Simulation summary

silver, Mn_Ag, 1 in 27 by PBE (remark: doubtful) => N(E) within ~0.4 eV of EF 0.301 states/eV per atom
hawleyite (cadmium sulphide), (110) facet, 6.2 Å film by HSE06 => VBM depth below vacuum 6.48 eV [measured: CdS (phase not stated): ionisation energy = 6.7 eV (single crystal, (110) face, 1x1 surface)]
zinc-blende GaSb (F-43m), (110) surface, 6.6 Å film by PBE => average nearest-neighbor distance 2.687 angstrom, film thickness measured between the outermost atomic centers 4.915 angstrom, shortest interatomic distance 2.674 angstrom
ZrHfO4 (Pmmn), (010) facet, 3.5 Å film by PBE => VBM depth below vacuum 6.28 eV
RuIr (R-3m), (11-20) facet, 5.4 Å film by PBEsol => work function Φ 4.88 eV
AgAl (R-3m), (11-20) facet, 8.7 Å film by PBE => work function Φ 4.38 eV
SnSi2Ge3 (Imm2) by HSEsol => calculated Eg 0.79 eV
copper, Zn_Cu, 1 in 27 by PBE (remark: doubtful: the k-mesh, or the interpolation on it, may be too coarse) => lattice parameter a 3.649 angstrom, volumetric strain based on volume per atom 0.447 %
diamond (carbon), O_C, 1 in 54 by PBE => lattice parameter a 3.588 angstrom, average bond length at the dopant site (4 nearest neighbors) 1.727 angstrom, volumetric strain based on volume per atom 1.358 %
chalcopyrite zinc tin antimonide, Al_Sn, 12.5% Al by PBEsol (remark: doubtful: the k-mesh, or the interpolation on it, may be too coarse) => lattice parameter a 6.305 angstrom, unit-cell edge length c 12.35 angstrom, volumetric strain based on volume per atom -1.285 %
Ge2Si (P3m1), (11-20) surface, 7.9 Å film, hydrogen-capped by PET-OMat-S (machine-learned potential) => excess energy per unit surface area vs. the bulk and free H2 molecules 0.183 J/m^2
cadmium tetraphosphide (P2_1/c), (010) facet, 7.7 Å film by PET-OMat-S+D3(BJ) (machine-learned potential) (remark: doubtful: the cells may differ in a second way, such as a distortion that only some of them made, so their differences needn't come from the stated change) => surface energy γ 0.99 J/m^2
ferroelectric orthorhombic zirconium dioxide, (010) facet, 15.2 Å film by SevenNet-l3i5+D3(BJ) (machine-learned potential) => surface energy γ 1.96 J/m^2 [measured: ZrO2 (monoclinic, P21/c): mean surface energy = 3.4 J/m² (surface enthalpy, anhydrous surface, averaged over facets, calorimetry on nanoparticles)]
Mg2AsI (R3m) by HSE06 => calculated Eg 1.41 eV
NaTl-type LiZn (Fd-3m) by LDA => volume per atom 13.0 Å3/atom [measured: volume = 15.14 Å³/atom (diffraction)]
molybdenum phosphide (P3m1), Se_P, 1 in 18 by PBEsol => N(E) within ~0.4 eV of EF 0.400 states/eV per atom
In2GaN2As (Imm2), (010) facet, 5.6 Å film by r2SCAN => N(E) within ~0.2 eV of EF 0.192 states/eV per atom
CrMoN2 (P3m1), C_N (site 1 of 4), 6.25% C by LDA (remark: doubtful) => N(E) within ~0.4 eV of EF 0.558 states/eV per atom
In2AlSb2As (P3m1), (11-20) facet, 4.4 Å film by PBE => VBM depth below vacuum 4.83 eV
Cu2SnS3 (Cc), (010) surface, 11.4 Å film by PBE => calculated Eg 0.00 eV
ZnIn3Se3S (Pm-3m) by r2SCAN => ρ 6.170 g/cm3, average nearest-neighbor distance 2.837 angstrom, lattice parameter a 5.674 angstrom, mean In–neighbor distance (6 nearest neighbors) 2.837 angstrom, mean Zn–neighbor distance (6 nearest neighbors) 2.837 angstrom
ZrTiS4 (P-3m1), neutral H interstitial, 24-atom cell, from the pure elements by PET-OMat-S (machine-learned potential) (remark: doubtful: it includes the strain energy of another functional's geometry) => formation energy E_f 0.18 eV
Ga6P3SbAs2 (C2) by r2SCAN => bulk modulus 75 GPa
PtPd4 (R-3m), neutral Pt-on-Pd antisite (next to 9 Pd and 3 Pt), 35-atom cell by PBEsol => mean outward NN displacement Δr around the defect 0.000 angstrom, maximum atomic displacement in the host lattice 0.006 angstrom
YNbN2S (P-6m2), (11-20) surface, 3.6 Å film by PBE => VBM depth below vacuum 6.16 eV
GaAl4Sb5 (Imm2) by PET-MAD-S 1.6 (machine-learned potential) => volume per atom 29.4 Å3/atom
BiSbTe3 (R3m), freestanding sheet, 3 layers by PBE+D3(BJ) => calculated Eg 0.34 eV
NbMoS4 (P-6m2), Sb_S (next to 3 Nb), 6.25% Sb by GFN1-xTB (tight binding) (remark: doubtful: it relaxed to a cell whose proportions differ from the given one's by over 8%) => N(E) within ~0.4 eV of EF 0.612 states/eV per atom
GaAlN2 (R3m), Pb substituting for Ga, 1 in 7 by r2SCAN+D3(BJ) => net magnetic moment of the simulation cell (spin only) 0.926 Bohr magnetons, maximum site-projected spin moment 0.114 Bohr magnetons
L12 Fe3Ni by vdW-DF (remark: doubtful: it includes the strain energy of another functional's geometry) => formation energy per atom 0.12 eV atom⁻¹
Cd4HgS5 (R3m) by PET-OMat-S+D3(BJ) (machine-learned potential) (remark: without LO-TO splitting) => highest Γ-point phonon frequency 295 cm^-1
Cd4S3Se (P3m1), (11-20) facet, 10.6 Å film by HSE06@PBE => CBM depth below vacuum 4.19 eV